Calculated properties

Experimentally, InN (P63mc) has a = 3.533, c = 5.692 Å. With DFT-PBEsol, we obtain for wurtzite InN an a-axis lattice constant of 3.539 angstrom and a c-axis lattice parameter of 5.716 angstrom.
Calculations on KFeSe₂ (potassium iron selenide) in C2/c with DFT-r2SCAN yield an a-axis lattice constant of 7.362 angstrom, a cell parameter along the b axis of 11.78 angstrom and a c-axis lattice parameter of 5.666 angstrom.
With DFT-r2SCAN, we obtain for S substituting for N (site 4 of 4) in Sn3N4 in P31c (1 in 16) an a-axis lattice constant of 9.219 angstrom, a c-axis lattice parameter of 6.657 angstrom, an average distance from the impurity site to the 3 nearest atoms of 2.502 angstrom and a lattice volume change on a per-atom basis of 3.301 %.
Calculations on As₃BIn₂ in Imm2 with DFT-PBEsol yield an a-axis lattice constant of 3.912 angstrom, a cell parameter along the b axis of 11.90 angstrom, a c-axis lattice parameter of 5.784 angstrom, a D_calc of 5.738 g/cm^3, a mean NN distance of 2.272 angstrom and a shortest nearest-neighbor distance of 2.063 angstrom.
Calculations on Ga replacing Al in sapphire (Al₂O₃) (site fraction 1/16) with DFT-r2SCAN yield an a-axis lattice constant of 4.772 angstrom, a c-axis lattice parameter of 13.02 angstrom, an average distance from the impurity site to the 6 nearest atoms of 1.977 angstrom and a lattice volume change on a per-atom basis of 0.914 %.
Calculations on Na₃CaYSe₄ (sodium calcium yttrium selenide) in P4̄3m with DFT-r2SCAN yield an a-axis lattice constant of 6.516 angstrom.
Calculations on Cd substituting for Pb in La5Pb3 in P63/mcm (16.7% Cd) with DFT-r2SCAN yield an a-axis lattice constant of 9.582 angstrom, a c-axis lattice parameter of 7.128 angstrom, an average distance from the impurity site to the 11 nearest atoms of 3.595 angstrom and a lattice volume change on a per-atom basis of -0.566 %.
With DFT-PBE, we obtain for a two-dimensional (2D) nanosheet of GaSe (gallium selenide) an a-axis lattice constant of 3.820 angstrom and a thickness between the outermost atoms of 4.835 angstrom.
Calculations on GePd₂Si in Pmn2₁ with DFT-PBE yield an a-axis lattice constant of 3.461 angstrom, a cell parameter along the b axis of 5.828 angstrom, a c-axis lattice parameter of 6.276 angstrom, a D_calc of 8.226 g/cm^3, a mean NN distance of 2.498 angstrom and a shortest nearest-neighbor distance of 2.454 angstrom.
Measurements on Cu3Al2 (δ) find a density of 6.25 g/cm³. With DFT-PBEsol, we obtain for intermetallic Cu₃Al₂ in C2/m an a-axis lattice constant of 8.624 angstrom, a cell parameter along the b axis of 2.952 angstrom, a c-axis lattice parameter of 6.303 angstrom, a D_calc of 6.433 g/cm^3, a mean NN distance of 2.519 angstrom and an angle between the a and c axes of the conventional cell of 128.1 °.
With DFT-PBEsol, we obtain for Nb replacing Mo in intermetallic TaMo in Cmmm (12.5% Nb doping) an a-axis lattice constant of 3.213 angstrom, a cell parameter along the b axis of 4.620 angstrom, a c-axis lattice parameter of 4.454 angstrom, an average distance from the impurity site to the 8 nearest atoms of 2.800 angstrom and a lattice volume change on a per-atom basis of 0.985 %.
Calculations on Co₃NiSi₈ (cobalt nickel silicide) in Cmmm with DFT-PBEsol yield an a-axis lattice constant of 7.526 angstrom, a cell parameter along the b axis of 10.65 angstrom and a c-axis lattice parameter of 3.762 angstrom.
Calculations on intermetallic NiCu₂ in Fm3̄m with DFT-r2SCAN yield an a-axis lattice constant of 5.410 angstrom.
Calculations on TaVH (tantalum vanadium hydride) in Cm with DFT-PBEsol yield an a-axis lattice constant of 4.602 angstrom, a cell parameter along the b axis of 3.222 angstrom, a c-axis lattice parameter of 4.481 angstrom, a D_calc of 11.64 g/cm^3, a mean NN distance of 1.829 angstrom and an angle between the a and c axes of the conventional cell of 90.19 °.
Experimentally, LiPd2Sn (Fm-3m) has a = 6.264 Å (Heusler L21, 300 K, powder XRD). With DFT-r2SCAN, we obtain for intermetallic LiPd₂Sn in Fm3̄m an a-axis lattice constant of 6.297 angstrom.
When H2MgO2 (P-3m1) is measured, a = 3.147, c = 4.769 Å (brucite, 299 K, X-ray diffraction) and the density is 2.39 g/cm³ (brucite, from specific gravity). Calculations on brucite H2MgO2 in P-3m1 with PBE+D3(BJ) yield an a-axis lattice constant of 3.149 angstrom, a c-axis lattice parameter of 4.590 angstrom, a D_calc of 2.457 g/cm^3, a mean NN distance of 1.196 angstrom and an average distance from Mg to its 6 nearest neighbors of 2.095 angstrom.